DFT results

Zr3AuO (Cmcm) was studied in DFT (r2SCAN), where its ΔE_f equals -1.45 eV per atom. RbOH (Cmc21) was studied in DFT (r2SCAN), where its calculated electronic band gap equals 4.33 eV. Within DFT (r2SCAN), Co3AlO6 (R3) is found to have a bulk modulus B of 272 GPa. SmPd2Au3 (Imm2) was studied in DFT-LDA (remark: 4f moments left out), where its magnetic moment equals 0.00 μ_B/atom. cubic Laves phase ThMg2 was studied in DFT (PBE), where its volume equals 26.1 Å^3/atom. Measurements on it find a volume of 26.23 Å³/atom (diffraction). Within DFT (r2SCAN), TiNi6Si (Fm-3m) is found to have a ΔE_f of -0.40 eV per atom. Within DFT (r2SCAN), Sr2NBr (R-3m) is found to have a ΔE_f of -1.52 eV per atom. Hg2NBr (P63/mmc) was studied in hybrid DFT (HSE06), where its calculated electronic band gap equals 2.15 eV. V3W3Si2 (R32) was studied in DFT (r2SCAN), where its ΔE_f equals -0.40 eV per atom. Within DFT (r2SCAN), LiMgHfPd (F-43m) is found to have a ΔE_f of -0.31 eV per atom. Within DFT (r2SCAN), K3ZnH5 (I4/mcm) is found to have a mass per unit volume of 2.01 g/cm3, an energy relative to the most stable decomposition products of -1 meV per atom and a cohesive energy of 2.06 eV per atom. the F–Si(O)–Si–SH dimer under a strain of +1% was studied in VASP (PBE, initial state), where its ΔBE(Si 2p, right atom) equals 0.21 eV.